Calculated properties

Task: estimate the r2SCAN result for ordered Ge0.1Sn0.9 [R3m] (biaxial ε∥ = +3%, (0001) plane).
Answer: lowest optical phonon at the zone centre (negative if imaginary) 27.51 cm⁻¹

Task: estimate the HSE06 result for ordered BaGa0.5Al0.5 [R3m] (biaxial ε∥ = +1.5%, (0001) plane) (remark: without LO-TO splitting).
Answer: highest zone-center phonon 285 cm-1

Q: What does r2SCAN give for In2Ga4NP4As [P1] (biaxial ε∥ = -0.5%, (100) plane)?
A: The lowest optical phonon at the zone centre (negative if imaginary) is 68.31 cm⁻¹.

Task: estimate the r2SCAN result for ordered In1.5Al0.5AsBi [P3m1].
Answer: formation energy -0.2 eV/atom

Q: What does r2SCAN give for HfNbSi2C4 [P3m1]?
A: The density is 6.149 g/cm³, the mean distance to the nearest neighbour is 1.969 Å, the lattice constant a is 3.272 Å, the lattice constant c is 10.94 Å and the mean distance from the Nb site to its 4 nearest neighbours is 2.063 Å.

Q: What does LDA give for Hf5S [C2/m]?
A: The density of states within about 0.2 eV of the Fermi level is 1.058 states/eV per atom.

Task: estimate the r2SCAN result for NaGaAs [C2/m] (biaxial ε∥ = -2%, (001) plane).
Answer: volume 23 Å³/atom

Task: estimate the PBEsol result for Be3Hg2SSe4 [R3m].
Answer: volume 21 Å³/atom

Task: estimate the r2SCAN result for Lu3Cu2AgO6 [C2/m].
Answer: formation energy -2.5 eV/atom

Task: estimate the PET-OMat-S (machine-learned potential) result for ordered SrMo0.5W0.5O4 [I-4].
Answer: volume 15 Å³/atom

Task: estimate the HSE06 result for RhPd2In3 [P4/mmm].
Answer: density of states within about 0.2 eV of the Fermi level 0.274 states/eV per atom

Task: estimate the PBEsol result for MgNbIrNi [F-43m].
Answer: elastic constant C44 93.93 GPa, Drude plasma energy (mean over directions) 4.244 eV, resistivity times mean free path, ρλ (mean over directions) 10.24 10⁻¹⁶ Ω m² and Poisson's ratio (Hill average) 0.388

Task: estimate the HSE06 result for Mg3ZnSTe3 [R3m].
Answer: formation energy -1.0 eV/atom

Task: estimate the PBEsol result for HfWCu4 [F-43m].
Answer: volume 13 Å³/atom

Task: estimate the PET-OMat-S (machine-learned potential) result for Pt2B [Pnnm].
Answer: formation energy -0.3 eV/atom

Task: estimate the SevenNet-l3i5+D3(BJ) (machine-learned potential) result for CaZr2TeO8 [Cmmm].
Answer: volume 13 Å³/atom

Q: What does r2SCAN give for La2HfZrO7 [Cm] (pressurized to 10 GPa)?
A: The volume is 13 Å³/atom.

Q: What does LDA give for Ta4Au [I4/m] (biaxial ε∥ = +2%, (110) plane)?
A: The density of states within about 0.2 eV of the Fermi level is 0.859 states/eV per atom, the energy relative to the unstrained cell is 11.62 meV/atom and the mean in-plane stress, positive in tension is 5.330 GPa.

Q: What does TASK give for Ga2AlP2N [Cm]?
A: The hole mass (harmonic mean over directions) is 0.473 m_e.

Q: What does r2SCAN+rVV10 give for HgIn4As4Se [R3m]?
A: The calculated band gap is 0.0 eV.

Q: What does LDA give for Te2Se [P63mc] (+3% uniaxial strain along [1-100])?
A: The energy relative to the unstrained cell is 3.784 meV/atom and the uniaxial stress, positive in tension is 1.459 GPa.

Q: What does HSE06 give for fluorite CdF2 [Fm-3m] (-1.5% uniaxial strain along [111])?
A: The calculated band gap is 5.2 eV.
When unstrained CdF2 (Fm-3m) is measured, the band gap is 7.8 eV (an indirect gap, at an unstated temperature).

Task: estimate the DD-r2SCANH result for LiTlBr2 [Cmcm].
Answer: calculated band gap 5.0 eV

Q: What does r2SCAN give for TiVGe [I4/mmm] (under uniaxial strain of +0.5% in the [100] direction)?
A: The lattice constant c is 13.91 Å, the density is 6.335 g/cm³, the mean distance to the nearest neighbour is 2.580 Å, the shortest distance from Ge to its first shell of neighbours is 2.597 Å, the longest distance from Ge to its first shell of neighbours is 2.633 Å and the mean transverse strain is -0.221 %.

Q: What does HSE06 give for La2PtSn3 [Imm2]?
A: The formation energy is -0.9 eV/atom.

Task: estimate the HSE06 result for Ca2Rh3As [R-3m] (under biaxial strain of +1% in the (0001) plane, other dimensions fixed).
Answer: lowest optical phonon at the zone centre (negative if imaginary) 95.10 cm⁻¹

Task: estimate the r2SCAN+rVV10 result for ordered WSe0.5S0.5Te [Pm] (remark: doubtful).
Answer: electron effective mass 0.61 m_e

Task: estimate the r2SCAN result for CsBaAs [P4/nmm].
Answer: density 4.107 g/cm³, mean distance to the nearest neighbour 3.500 Å, lattice constant a 5.796 Å, lattice constant c 8.307 Å and mean distance from the As site to its 4 nearest neighbours 3.335 Å

Q: What does PBEsol give for Sr3CaZn2N3Cl3 [Cm]?
A: The electron effective mass is 0.29 m_e.

Task: estimate the r2SCAN result for YTlSe2 [P63/mmc] (biaxial ε∥ = -1%, (0001) plane).
Answer: strain normal to the (0001) plane 0.683 %

Q: What does rev-vdW-DF2 give for LaAg2Al2 [I4/mmm] (remark: without LO-TO splitting)?
A: The highest zone-center phonon is 345 cm-1.

Q: What does r2SCAN give for K2InScS4 [P-3m1]?
A: The hole mass (harmonic mean over directions) is 0.615 m_e.